Calculated properties

crystal & symmetry & system & theory & remark & result & measured \\
\hline
CoNiCu6 & R3m & (11-20) surface, 6.2 Å film & DFT (r2SCAN) & doubtful & spin polarization near the Fermi level -39.48 % & - \\
TiNiP & Pnma & (001) surface, 10.3 Å film & DFT (r2SCAN) & - & surface energy 2.33 J/m^2 & - \\
rhombohedral IrRu$_4$(10$\bar{1}$1) surface & R$\bar{3}$m, rhombohedral & d$_{slab}$ = 9.2 Å & DFT (PBEsol) & - & mean density of states in a window of roughly ±0.2 eV centred on E$_F$ 1.280 states/eV per atom & - \\
trigonal AlGa$_2$InP$_4$ & P3m1, trigonal & neutral Al vacancy ($\mathrm{V_{Al}}$), 32-atom host supercell, chemical potentials taken from the elemental phases & PET-OMat-S (machine-learned potential) & - & defect formation energy 4.43 eV & - \\
CaTi4O8 & R-3m & N substituting for O (site 2 of 2), 12.5% N & PBEsol+DMFT & - & largest screened d-shell local moment in the paramagnetic phase 0.211 Bohr magnetons; maximum instantaneous local moment of a d shell 1.237 Bohr magnetons & - \\
hexagonal InPdTi(10$\bar{1}$0) surface & P6$_3$/mmc, hexagonal & d$_{slab}$ = 12.0 Å & DFT (r2SCAN) & - & calculated E$_g$ 0.00 eV & - \\
Cs2In2As2O & C2/m & (010) surface, 10.8 Å film & DFT (r2SCAN) & - & calculated E$_g$ (direct) 1.173 eV & - \\
Mg3Bi2 & R-3c & (0001) surface, 14.3 Å film & MS-PBEl & - & electron affinity 4.56 eV & - \\
monoclinic InB$_4$Sb$_5$ & Cm, monoclinic & neutral Sb vacancy ($\mathrm{V_{Sb}}$) (next to 2 B), 30-atom host supercell, chemical potentials taken from the elemental phases & DFT (r2SCAN) & doubtful: it includes the strain energy of another functional's geometry & defect formation energy 0.29 eV & - \\
hexagonal SnTe(10$\bar{1}$0) surface & P6$_3$/mmc, hexagonal & d$_{slab}$ = 11.2 Å & DFT (r2SCAN) & - & calculated E$_g$ 0.00 eV & bulk SnTe (rock salt, Fm-3m): band gap = 0.18 eV \\
monoclinic BeAs$_2$ & P2$_1$/c, monoclinic & neutral As vacancy ($\mathrm{V_{As}}$) (site 1 of 4), 48-atom host supercell, As-rich regime & DFT (PBEsol) & - & defect formation energy 2.84 eV & - \\
Ba2Pd3AgIn4 & C222 & Pb substituting for In (site 2 of 3), 1 in 12 & r2SCAN+rVV10 & - & mean density of states in a window of roughly ±0.4 eV centred on E$_F$ 0.534 states/eV per atom & - \\